PBE+D3(BJ) predicts that a two-dimensional crystal of Hg2SnBr6 (remark: doubtful: it includes the strain energy of another functional's geometry) has a ΔEf of -0.72 eV/atom.

PBEsol gives cubic HfO2 (space group Fm-3m) a ΔEf of -3.62 eV/atom. When HfO2 (P21/c) is measured, the formation enthalpy is -1145 kJ/mol (298 K, Barin thermochemical tables).

LDA gives cubic TaC a ΔEf of -0.74 eV/atom. As measured, it has a formation enthalpy of -142.7 kJ/mol (cubic, 298 K).

PBE+U gives Mn2FeAs2O8 (space group P21/c) a ΔEf of -1.86 eV/atom.

MACE-MPA-0 (machine-learned potential) predicts that GeTiO4 (space group I41md) has a ΔEf of -2.46 eV/atom.

MACE-MPA-0 (machine-learned potential) predicts that half-Heusler TiRuSb has a ΔEf of -0.51 eV/atom.

PET-MAD-S 1.6 (machine-learned potential) gives Ir2Ag2AlAs (space group P4mm) a ΔEf of -0.20 eV/atom.

PBE gives WMoO6 (space group P4/mmm) a ΔEf of -1.99 eV/atom.

PET-OMat-S (machine-learned potential) predicts that NaSbTe2 (space group P3m1) has a ΔEf of -0.35 eV/atom.

PET-OMAD-S (machine-learned potential) predicts that SrAg2Zn2 (space group I4/mmm) has a ΔEf of -0.20 eV/atom.

MACE-MPA-0 (machine-learned potential) predicts that GeSiCSn (space group R3m) (remark: doubtful: it includes the strain energy of another functional's geometry) has a ΔEf of 0.24 eV/atom.

PBEsol predicts that Hg4Sb (space group R-3m) has a ΔEf of 0.07 eV/atom.

PBE+U gives Ag2Co2O3 (space group P21/c) a ΔEf of -0.76 eV/atom.

r2SCAN predicts that CuWMoAl (space group F-43m) (remark: doubtful: it includes the strain energy of another functional's geometry) has a ΔEf of 0.15 eV/atom.

MACE-MPA-0 (machine-learned potential) predicts that MgCu2SiO4 (space group P-3m1) has a ΔEf of -1.52 eV/atom.

PBEsol predicts that HgAsSe2 (space group R-3m) has a ΔEf of -0.07 eV/atom.

PBEsol predicts that In5Al2N5Sb2 (space group R3m) has a ΔEf of -0.09 eV/atom.

SevenNet-l3i5 (machine-learned potential) gives CaCu5-type YNi5 a ΔEf of -0.34 eV/atom. When it is measured, the formation enthalpy is -204.6 kJ/mol (298 K, experimental value quoted from Pasturel et al.).

SevenNet-l3i5+D3(BJ) (machine-learned potential) gives CaIn2Te4 (space group I-4) a ΔEf of -0.59 eV/atom.

r2SCAN gives HfZrTi2Se8 (space group C222) a ΔEf of -1.24 eV/atom.

PBEsol gives RuFe (space group Cmmm) (remark: doubtful: it includes the strain energy of another functional's geometry) a ΔEf of 0.32 eV/atom.

AM05 gives TaPO (space group P21/c) a ΔEf of -1.43 eV/atom.

MACE-MPA-0 (machine-learned potential) gives V3MoNi8 (space group C2/m) a ΔEf of -0.19 eV/atom.

PBEsol gives RuCoPd2Si8 (space group P4mm) a ΔEf of -0.40 eV/atom.

PBE predicts that Mg4Cd4S5Se3 (space group R3m) (remark: doubtful: it includes the strain energy of another functional's geometry) has a ΔEf of -0.96 eV/atom.

PET-OMat-S (machine-learned potential) predicts that Ni6BSi2 (space group P-62m) has a ΔEf of -0.48 eV/atom.

PBE+D3(BJ) gives Ba3Sr2Bi3 (space group P-4m2) a ΔEf of -0.67 eV/atom.

r²SCAN+D4 gives Cs3Na2Cl5 (space group P4/mmm) (remark: doubtful: it includes the strain energy of another functional's geometry) a ΔEf of -2.08 eV/atom.

revTPSS predicts that Ni4InGe (space group P-6m2) (remark: doubtful: it includes the strain energy of another functional's geometry) has a ΔEf of -0.16 eV/atom.

PET-OMAD-S (machine-learned potential) gives Ga3NPAs (space group P3m1) a ΔEf of -0.19 eV/atom.

PBE gives MnRhNiSn (space group F-43m) a ΔEf of -0.24 eV/atom.

PBEsol predicts that ThCr2Si2 (space group I4/mmm) has a ΔEf of -0.46 eV/atom.